mBEEF run on V3C (space group Pnma) finished: density of states within about 0.4 eV of the Fermi level = 0.761 states/eV per atom
MVS run on CrPt3 (space group I4/mmm), spins alternating (001) planes finished: net moment = 0.00 μB/atom; vs experiment: CrPt3 (Cu3Au type, Pm-3m): saturation moment per atom = 0.545 μB (0 K, ordered state)
rVV10 run on C4H3BrN2 (space group P2_1/c) finished: volume = 12.1 Å³/atom; vs experiment: volume = 12.61 Å³/atom (193 K, diffraction)
PET-OMat-S+D3(BJ) (machine-learned potential) run on In5Al3P4Sb4 (space group R3m), +0.8% biaxial strain in the (0001) plane finished: energy relative to the unstrained cell = 1.147 meV/atom, mean in-plane stress, positive in tension = 0.819 GPa
PET-OMat-S (machine-learned potential) run on Fe2CoNiB4 (space group Amm2) finished: lowest optical phonon at the zone centre (negative if imaginary) = 180.2 cm⁻¹
PET-OMAD-S (machine-learned potential) run on Ti4PbSiC2 (space group P-6m2) finished: energy of formation = -0.76 eV/atom
optB88-vdW run on La2Cu2O5 (space group Pbam) finished: density of states within about 0.4 eV of the Fermi level = 0.247 states/eV per atom
r2SCAN+D3(BJ) run on SnPt4S7Se3 (space group P3m1), at 3 GPa finished: density of states within about 0.4 eV of the Fermi level = 0.111 states/eV per atom